{"formula": "LiIrGa2", "case": "thin film exposing the (110) face, about 8 Å thick, with Cd for the outermost Li", "xc": "RPBE", "computed band-gap energy [eV]": 0.00}
{"formula": "trigonal SnGe2SeTe2", "sg": "No. 156", "xc": "DFT (PBE)", "computed band-gap energy [eV]": 0.57}
{"formula": "LaSbTe", "case": "thin film exposing the (100) face, about 9 Å thick (on the ordered crystal's own axes), with P for the outermost Te", "xc": "DFT (PBEsol)", "computed band-gap energy [eV]": 0.00}
{"formula": "rhombohedral PbTiBr6", "sg": "No. 146", "xc": "PBE+D3(BJ)", "computed band-gap energy [eV]": 1.42}
{"formula": "LiPd2Cu", "sg": "Fm-3m", "case": "(110) surface, 4.2 Å film", "xc": "DFT (PBE)", "computed band-gap energy [eV]": 0.00}
{"formula": "orthorhombic YAlSi", "sg": "No. 63", "case": "(100) facet, 6.0 Å film", "xc": "r2SCAN meta-GGA", "computed band-gap energy [eV]": 0.00}
{"formula": "Al2SeS", "sg": "R3m", "case": "sheet, 1 layer", "xc": "HSE06+D3(BJ)", "computed band-gap energy [eV]": 2.87}
{"formula": "orthorhombic titania", "sg": "No. 62", "case": "(010) facet, 7.5 Å film", "measured": "bulk TiO2 (phase not stated): band gap = 3.2 eV (pure)", "xc": "RPBE", "computed band-gap energy [eV]": 3.27}
{"formula": "beta-silicon nitride", "case": "(0001) facet, 5.9 Å film", "measured": "bulk Si3N4 (amorphous): band gap = 5.0 eV (stoichiometric)", "xc": "PBE0@PBE", "computed band-gap energy [eV]": 4.38}
{"formula": "rock-salt LiCl", "sg": "Fm-3m", "measured": "band gap = 9.3 eV (NaCl structure)", "xc": "PBE0", "computed band-gap energy [eV]": 8.69}
{"formula": "zinc-blende magnesium selenide", "sg": "No. 216", "case": "(110) facet, 12.6 Å film", "measured": "bulk MgSe (zincblende, F-43m): band gap = 4.0 eV", "xc": "HSE06@PBE", "computed band-gap energy [eV]": 3.68}
{"formula": "vacancy-ordered double perovskite cesium hexachlorostannate(IV)", "measured": "optical gap = 4.89 eV (powder, diffuse reflectance)", "xc": "DFT-LDA", "computed band-gap energy [eV]": 1.87}
{"formula": "MgSnSe2", "sg": "P4/mmm", "xc": "WC", "computed band-gap energy [eV]": 0.00}
{"formula": "6H-zinc(II) sulfide", "case": "(10-10) facet, 11.1 Å film", "measured": "bulk ZnS (6H, P63mc): band gap = 3.84 eV", "xc": "HSE06@PBE", "computed band-gap energy [eV]": 2.00}
{"formula": "ordered ZrTe0.5Se1.5", "case": "two-dimensional structure", "xc": "HSE06 hybrid DFT", "remark": "doubtful: the step to a band edge, which was taken from another method's bands, may not hold here", "computed band-gap energy [eV]": 0.24}
{"formula": "tetragonal yttrium oxyiodide", "sg": "No. 129", "xc": "PBE+D3(BJ)", "computed band-gap energy [eV]": 3.41}
{"formula": "trigonal ordered In0.5Ga0.25Al0.25N", "sg": "No. 156", "case": "(11-20) facet, 6.7 Å film", "xc": "DFT (PBE)", "computed band-gap energy [eV]": 0.98}
{"formula": "zinc-blende SiGe", "sg": "F-43m", "measured": "Si0.5Ge0.5 (alloy, amorphous): optical gap = 1.43 eV (film, hydrogenated a-Si,Ge:H, about 50 at.% Ge, magnetron sputtered, Tauc plot)", "xc": "HSE06@PBE", "computed band-gap energy [eV]": 1.09}
{"formula": "orthorhombic InAl2As2Sb", "sg": "No. 44", "xc": "HSE06@PBE", "computed band-gap energy [eV]": 1.21}
{"formula": "tetragonal Cs2AgInBr5Cl", "sg": "No. 107", "xc": "HSE06 hybrid DFT", "computed band-gap energy [eV]": 1.32}
{"formula": "LiAl3", "case": "(100) film, about 10 Å thick", "xc": "PW91", "computed band-gap energy [eV]": 0.00}
{"formula": "rhombohedral BiSbSe2Te", "sg": "No. 160", "case": "two-dimensional structure, 2 layers", "measured": "bulk BiSbSe2Te (tetradymite solid solution, R-3m): band gap = 0.3 eV (77 K, scanning tunneling spectroscopy)", "xc": "HSE06 hybrid DFT", "computed band-gap energy [eV]": 1.09}
{"formula": "monoclinic Nb4C4N", "sg": "No. 8", "xc": "DFT (PBEsol)", "computed band-gap energy [eV]": 0.00}
{"formula": "chalcopyrite copper gallium telluride", "case": "(110) facet, 4.3 Å film", "measured": "bulk CuGaTe2 (chalcopyrite, I-42d): band gap = 1.23 eV", "xc": "r2SCAN meta-GGA", "computed band-gap energy [eV]": 1.40}
{"formula": "GeBiSbTe4", "sg": "C2/m", "measured": "GeBiSbTe4 (trigonal, R-3m): band gap = 0.2 eV", "xc": "r2SCAN meta-GGA", "computed band-gap energy [eV]": 0.00}
{"formula": "rhombohedral GaInO3", "sg": "No. 148", "measured": "GaInO3 (β-Ga2O3 type, C2/m): band gap = 3.3 eV (approximate)", "xc": "PBE0@PBE", "computed band-gap energy [eV]": 4.05}
{"formula": "orthorhombic ordered Mg0.25Cd0.25Zn0.5O", "sg": "No. 38", "xc": "revTPSS", "computed band-gap energy [eV]": 0.70}
{"formula": "orthorhombic ordered Hf0.5Ti0.5O2", "sg": "No. 26", "measured": "Hf0.5Ti0.5O2 (orthorhombic, Pbcn): optical gap = 3.42 eV (nanostructure, nanocrystalline sputtered film, allowed indirect transition, optical transmission)", "xc": "r²SCAN0", "computed band-gap energy [eV]": 5.46}
{"formula": "C40 tungsten disilicide", "case": "(11-20) facet, 10.0 Å film", "measured": "WSi2 (hexagonal, P6222): band gap = 0.4 eV (film, resistivity vs temperature)", "xc": "HSE06 hybrid DFT", "computed band-gap energy [eV]": 0.00}
{"formula": "gallium(III) nitride", "case": "(10-10) facet, 5.5 Å film", "measured": "bulk GaN (P63mc): band gap = 3.4 eV (bulk)", "xc": "DFT-LDA", "computed band-gap energy [eV]": 1.98}
{"formula": "TaMoSe4", "sg": "Cm", "case": "sheet, 2 layers", "xc": "DFT (PBE)", "computed band-gap energy [eV]": 0.00}
{"formula": "orthorhombic CoNi2Si6", "sg": "No. 71", "case": "(100) facet, 7.6 Å film", "xc": "DFT-LDA", "computed band-gap energy [eV]": 0.00}